Computed values

SnPb3Te4 (R-3m) | r²SCAN+rVV10 | theoretical Eg (direct): 0.795 eV
Mg3BeTe3S (Cm) | PET-OMat-S (machine-learned potential) | E_form: -0.8 eV per atom
Zn3MgS4 (P-43m) | PBEsol | static relative permittivity: 8
AuCs2As (Cmcm), under 6 GPa pressure | rSCAN | V/N: 30 Å³ per atom
C11b AlCr2 (I4/mmm), +0.8% equibiaxial strain in (110) | HISS (remark: without LO-TO splitting) | highest phonon wavenumber at q = 0 (without LO–TO splitting): 455 1/cm
Au2IrHf (P4/mmm) | HSE06 | N(E) within ~0.2 eV of EF: 0.503 states/eV per atom | average band velocity magnitude at EF: 4.300 10⁵ m/s
BeK2Rb2As2 (R-3m) | PBEsol | bulk modulus: 16 GPa
Ta2WTiC4 (Amm2) | r2SCAN | ρ(300 K): 122 μΩ cm
Rh3Ta (P63/mmc) | optB86b-vdW | N(E) within ~0.2 eV of EF: 0.677 states/eV per atom
CdZnGe2P3As (P1) | HSE06 | theoretical energy band gap: 1.6 eV
Al2Ga2InAs5 (Cm) | r2SCAN | V/N: 24 Å³ per atom
Zn2Cd3Se2Te3 (Imm2), -2% equibiaxial strain in (010) | r²SCAN+D3(BJ)-ATM+SOC | theoretical energy band gap: 0.9 eV
Ba2RbO6At (R-3) | optB86b-vdW (remark: doubtful: it includes the strain energy of another functional's geometry) | E_form: -1.9 eV per atom
Zn2AuSrSi (Fmm2) | r2SCAN | N(E) within ~0.4 eV of EF: 0.300 states/eV per atom | highest zone-center phonon frequency of the computed cell: 303.7 1/cm | SrAuZn3–SrAuSi3 mixing energy (I4mm endmembers as reference): -97.65 meV atom⁻¹
α-vanadium(V) oxide (Pmmn), -1% equibiaxial strain in (001) | MACE-MPA-0 (machine-learned potential) | V/N: 14 Å³ per atom; vs measured: unstrained V2O5 (Pmmn): volume = 12.80 Å³/atom (292 K, diffraction)
Al3P2As (Pmn21) | PBEsol (remark: doubtful) | average high-frequency dielectric constant: 8.738 | direction-averaged n(0): 2.956